Computed values

cubic VCd3 (Pm-3m)
functional: r2SCAN
remark: not the ground state
density of states N(E) averaged over approximately E_F ± 0.2 eV: 0.636 states/eV per atom
average band velocity magnitude at E_F: 4.981 10⁵ m/s
DOS spin polarization near E_F: 23.20 %
maximum atom-resolved spin moment: 2.708 μB

1T-PdSe2 (P-3m1)
functional: PET-OMat-S (machine-learned potential)
volume per atom: 21 Å³ per atom
expt.: PdSe2 (Pbca): volume = 21.20 Å³/atom (diffraction)

rhombohedral LaCuF6 (R-3)
functional: PBEsol
maximum atom-resolved spin moment: 1.085 μB

tetragonal Cr2NiIr5 (I4/mmm)
functional: r2SCAN+rVV10
net spin moment: 0.4 μB/atom